With DFT (PBE), we obtain for neutral Si(V) in tetragonal S2 Sc1 Si2 V1 (No. 99) (cell size N_atoms = 24) an average outward breathing displacement of the defect's nearest neighbours of 0.022 angstrom and a maximum host-atom displacement Δr_max of 0.189 angstrom.
Calculations on the α-quartz SiO₂(0001) surface (16.3 Å thin film) with PBE+D3(BJ) yield a calculated minimum direct energy gap of 4.089 eV. In experiments on bulk SiO2 (P42/mnm), the optical gap is 8.75 eV (single crystal, 290 K, optical absorption threshold).
With HSE06@PBE, we obtain for a two-dimensional crystal of 3R-WS₂ (No. 160) (2-layer slab) (remark: doubtful) an E_vac − E_CBM of 3.5 eV.
Calculations on monoclinic ordered Zr₀.₅Ti₀.₅Si₀.₅Ge₀.₅ (No. 11) with PET-MAD-S 1.6 (machine-learned potential) yield a ΔHf of -0.8 eV per atom.
With r2SCAN meta-GGA, we obtain for MgPt3N3F3 (Pm) (remark: doubtful: it includes the strain energy of another functional's geometry) a ΔHf of -0.6 eV per atom.
Calculations on the (001) surface of KF (Fm-3m) (16.3 Å film) with PBE+D4 yield an E_vac − E_CBM of 0.6 eV.
With DFT (PBEsol), we obtain for Ba substituting for Y (site 2 of 2) in Y2ScGaN4 (R3m) (1 in 8) a calculated largest gap near EF of 0.549 eV and a calculated occupied-unoccupied gap of 0.000 eV.
Calculations on the rock salt SrO(110) surface (3.6 Å thin film) with DFT (PBEsol) yield a calculated minimum direct energy gap of 1.913 eV. When bulk SrO (NaCl structure, Fm-3m) is measured, the smallest direct gap is 5.79 eV (2 K, at X).
With PBE+D3(BJ), we obtain for a neutral Se-on-W antisite in TaWSSe3 (P3m1) (24-atom cell) a D(E) averaged from about 0.4 eV below to about 0.4 eV above EF of 0.500 states/eV per atom.
With DFT (PBE), we obtain for the rhombohedral C2 Hf1 Ta1(112̄0) surface (No. 166) (6.4 Å thin film) a γ_surf of 3.4 J/m^2.
Calculations on the rock salt CsBr(001) surface (10.8 Å thin film) with MACE-MPA-0 (machine-learned potential) yield a γ_surf of 0.1 J/m^2.
With r2SCAN meta-GGA, we obtain for triclinic Cd8 Hg3 S2 Se10 Zn1 (No. 1) an average distance d_avg from Zn to the 4 nearest atoms of 2.475 angstrom.
With vdW-DF-cx, we obtain for the rock salt ScP(001) surface (10.5 Å thin film) a D(E) averaged from about 0.2 eV below to about 0.2 eV above EF of 0.129 states/eV per atom.
With MACE-MPA-0 (machine-learned potential), we obtain for trigonal Hf3 Pd12 Th1 (No. 164) a G_VRH of 72.76 GPa, a Young's modulus E in the Hill approximation of 192.0 GPa, a maximum zone-centre vibrational frequency of the computational cell of 202.1 cm-1, an E_mix (ref. ThPd₃ and HfPd₃, both P63/mmc) of 29.11 meV per atom, a Poisson's ratio (Voigt–Reuss–Hill average) of 0.319 and a speed of sound (longitudinal, polycrystalline) of 4.663 km s⁻¹.
Calculations on monoclinic Mo2 Nb2 W3 (No. 12) with MACE-MPA-0 (machine-learned potential) yield a ΔHf of -0.1 eV per atom.
With HSE06@PBE, we obtain for neutral V(Te) (next to 3 Bi) in a sheet of ordered BiSbSe₁.₅Te₁.₅ (cell size N_atoms = 20) (remark: doubtful) an ionization potential (IP) of 4.8 eV.